Simulation summary

CSi3 in P3m1, no. 156 by PBE → volume per atom 14.8 Å^3/atom
orthorhombic PtSi in Pnma, no. 62, (010) in-plane biaxial strain of -0.75% by r²SCAN → volume per atom 15.0 Å^3/atom [lab value: unstrained PtSi (Pnma): volume 14.95 Å³/atom (diffraction)]